Computed values

compound & symmetry & case & observed & functional & remark & result \\
\hline
MgY & P-6m2, #187 & - & - & WC & - & electronic DOS in a window of about ±0.4 eV centered on the Fermi energy 1.061 states/eV per atom \\
GeBr2 & - & nanosheet & - & revPBE & - & lowest Γ-point phonon frequency excluding acoustic modes (imaginary reported as negative) 22.37 1/cm \\
ZrSiS & P4/nmm, #129 & +1% biaxial strain parallel to (001) & unstrained ZrSiS (tetragonal layered, P4/nmm): band gap = 0 eV (metallic, no gap) & revPBE & - & calculated bandgap 0.00 eV \\
orthorhombic perovskite BaTiO3 & - & P = 6 GPa & BaTiO3 (Amm2) at ambient pressure: highest zone-centre phonon = 532 cm⁻¹ (Raman scattering) & PBE & without LO-TO splitting & highest phonon wavenumber at q = 0 (without LO–TO splitting) 519 1/cm \\
TaSiC2 & P6_3mc, #186 & +3% uniaxial deformation along [1-100] & - & MACE-MPA-0 (machine-learned potential) & - & E_strained − E_unstrained 6.343 meV per atom; uniaxial stress (+ tensile, − compressive) 5.479 GPa \\
NbN & Fm-3m & - & density = 8.47 g/cm³ (cubic, 298 K), a = 4.39 Å (δ, cubic) & PBEsol & - & calculated density 8.464 g cm⁻³; ⟨dNN⟩ 2.189 Å; a-axis lattice constant 4.378 Å; minimum nearest-neighbour distance for Nb 2.189 Å \\
TaCr3Si4 & R3, #146 & uniaxial ε_[0001] = +3%, ε⊥ = 0 & - & PBEsol & - & ⟨dNN⟩ 2.357 Å; min. Si–1NN distance 2.309 Å; distance from silicon to the furthest atom in its first coordination sphere 3.080 Å \\
RhNiGa9 & Pc, #7 & - & - & PBE & - & maximum atom-resolved spin moment 0.000 μB \\
Ba5As3H & P6_3/mcm, #193 & - & - & HSE06@PBE & - & calculated bandgap 1.10 eV \\
MgMnBi & F-43m & - & - & PBE & - & electronic DOS in a window of about ±0.2 eV centered on the Fermi energy 0.671 states/eV per atom; Fermi-surface average of vF 3.122 10⁵ m/s; spin polarisation of the electronic states near the Fermi level -69.78 %; maximum atom-resolved spin moment 4.136 μB \\
GeSi5N8 & Pm, #6 & +1.6% biaxial strain parallel to (010) & - & LDA & - & a-axis lattice constant 7.762 Å; length of lattice vector b 2.906 Å; cell length c 7.785 Å; calculated density 3.542 g cm⁻³; ⟨dNN⟩ 1.748 Å; min. Ge–1NN distance 1.801 Å \\
Co3PdGeSi3 & Pm, #6 & - & - & PET-OMat-S (machine-learned potential) & without LO-TO splitting & highest phonon wavenumber at q = 0 (without LO–TO splitting) 414 1/cm \\
LaMgGa & P-6m2, #187 & - & - & PBE & - & electronic DOS in a window of about ±0.2 eV centered on the Fermi energy 0.963 states/eV per atom; Fermi-surface average of vF 2.893 10⁵ m/s \\
Cs2PbO3 & Cmc2_1, #36 & P = 2 GPa & - & PBEsol & - & calculated bandgap 1.69 eV \\
EuCuIn4 & Cmcm, #63 & - & - & PBE+U & - & maximum atom-resolved spin moment 6.740 μB \\
InAlS3 & Cm, #8 & - & - & WC & - & calculated bandgap 1.35 eV \\
NaRhO2 & Fd-3m, #227 & - & NaRhO2 (R-3m): volume = 10.75 Å³/atom (diffraction) & PBE & - & average volume per atom 11.1 Å3/atom \\
La2Mn2SnO9 & C2/m, #12 & - & - & PBE+U & - & maximum atom-resolved spin moment 3.230 μB \\
TiCo6Ge6 & P6/mmm, #191 & -1.2% biaxial strain parallel to (11-20) & - & PBEsol & - & a-axis lattice constant 4.927 Å; cell length c 7.551 Å; calculated density 8.669 g cm⁻³; ⟨dNN⟩ 2.395 Å; min. Ti–1NN distance 2.523 Å; distance from titanium to the furthest atom in its first coordination sphere 3.129 Å \\
CaCNP & R3m, #160 & - & - & PBEsol & - & formation energy per atom -0.41 eV/atom \\
cubic CsGeI3 & Pm-3m & - & - & TPSS & - & hole effective mass (harmonic mean over directions) 0.067 m_e \\
ZrTiSi4 & F222 & +2% uniaxial strain along [001] & - & PET-MAD-S 1.6 (machine-learned potential) & - & average volume per atom 15.5 Å3/atom \\
PbSiP2 & R3m, #160 & P = 3 GPa & - & rev-vdW-DF2 & - & average volume per atom 24.1 Å3/atom \\
Pt2Ni2SiGe3 & Pm, #6 & +3% biaxial strain parallel to (001) & - & PET-OMat-S (machine-learned potential) & - & average volume per atom 15.3 Å3/atom \\
MoS2 & - & nanosheet, uniaxial ε = +3% along the shortest lattice translation & - & PBEsol & - & hole effective mass (harmonic mean over directions) 2.204 m_e; E_strained − E_unstrained 10.11 meV per atom; uniaxial stress (tension positive) 3.631 N/m \\
Zn3As2 & Pn-3m & at 6 GPa & - & LAK & doubtful & electronic DOS in a window of about ±0.2 eV centered on the Fermi energy 0.097 states/eV per atom \\
ThCN & C2/m, #12 & - & - & HSE06 & - & calculated lowest direct band-gap energy E_dir 2.940 eV \\
Ni3In2Sb2 & Cm, #8 & - & - & PBE & - & average volume per atom 18.4 Å3/atom \\
AlN & Fm-3m & - & AlN (P63mc): volume = 10.43 Å³/atom (diffraction) & LDA & - & average volume per atom 8.0 Å3/atom \\
MoRu & P-6m2, #187 & - & - & rev-vdW-DF2 & without LO-TO splitting & highest phonon wavenumber at q = 0 (without LO–TO splitting) 165 1/cm \\
InGaN2 & P-4m2, #115 & - & - & PET-OMat-S (machine-learned potential) & - & average volume per atom 13.8 Å3/atom \\
zinc-blende ZnS & F-43m & - & band gap = 3.7 eV (sphalerite, 0 K) & PBEsol & - & calculated bandgap 1.88 eV \\